* 1T-platinum diselenide, sheared by +0.75% between the [1-100] and [0001] axes: LDA computed E_gap 0.0 eV [measured: PtSe2 (1T, P-3m1): band gap 0.62 eV (film, bilayer, scanning tunneling spectroscopy)]
* NbVSiGe [Pmm2], at 10 GPa: PBEsol computed E_gap 0.0 eV
* beta-tin silicon, +3% [110] uniaxial strain: GFN1-xTB (tight binding) computed E_gap 0.0 eV [measured: unstrained Si (diamond structure, Fd-3m): band gap 1.1 eV (0 K)]
* SnSiO4 [Cmmm], +0.75% biaxial strain in the (001) plane: PBE computed E_gap 1.7 eV
* Ge2N2O [Cmc2_1], fixed Ti2N2O cell: PBE+rVV10L computed E_gap 1.0 eV
* LiTaO3 [R-3c], +2% uniaxial strain along [0001], other dimensions held: PBEsol computed E_gap 3.2 eV [measured: unstrained LiTaO3 (R3c): band gap 4.5 eV (UV absorption edge)]
* cobalt monoxide [P4_2/mmc]: PW91 computed E_gap 0.0 eV
* vanadium disulfide, two-dimensional structure: PBE (remark: doubtful: the gap is so narrow that the bands may be crossed or inverted) computed E_gap 0.1 eV
* Mg4Hg2SeSTe4 [C2]: LDA computed E_gap 0.9 eV
* GeSi11 [Cm]: LDA computed E_gap 0.5 eV
* ZrTa8AlC6 [P-6m2], +1.6% biaxial strain in the (0001) plane, other dimensions held: PBEsol computed E_gap 0.0 eV
* PdPtNi2 [P4mm], fixed CoPtNi2 cell: PBE computed E_gap 0.0 eV
* In9Ga3Se6TeS5 [P31m], -3% biaxial strain parallel to (0001): PBE0@PBE computed E_gap 2.6 eV
* Cu2ZnTiS4 [I-42m]: HSEsol computed E_gap 1.7 eV
* gold monochloride [P6_3/mmc]: HSE06 computed E_gap 0.8 eV
* stannic oxide [P3_121]: r²SCAN computed E_gap 2.3 eV [measured: SnO2 (rutile, P42/mnm): band gap 3.8 eV (powder, UV-vis-NIR diffuse reflectance)]
* Zn3SO2 [Cmc2_1], (001) biaxial strain, ε_∥ = +1.5%, ε_⊥ = 0: HSE06@PBE (remark: doubtful: the step to a band edge, which was taken from another method's bands, may not hold here) computed E_gap 2.5 eV
* cadmium metaarsenate [P-31m]: PBEsol computed E_gap 1.7 eV
* Ti2Ga [P6_3/mmc], at 7.5 GPa: PBEsol computed E_gap 0.0 eV
* PbCd2S3 [Imm2]: HSE06 computed E_gap 2.5 eV
* GaAl2Sb3 [P3m1], at 3 GPa: HSE06@PBE computed E_gap 1.4 eV
* Zr3O [P6_322]: LDA (VWN) computed E_gap 0.0 eV
* Sr2ScNbO6 [P4/mmm]: AM05 computed E_gap 0.7 eV
* Mg2Zn3O5 [Imm2]: HSE06@PBE computed E_gap 3.2 eV [measured: Zn0.6Mg0.4O (alloy, wurtzite, P63mc): optical gap 4.35 eV (film, 298 K, approximate, excitonic absorption edge, barrier layers, optical transmittance)]